Calculated properties

Formula & Space group & Method & Mean atomic volume [Å³/atom] & measured \\
\hline
MnP-type IrSi & Pnma & SevenNet-0 (machine-learned potential) & 15 & volume 13.99 Å³/atom (diffraction) \\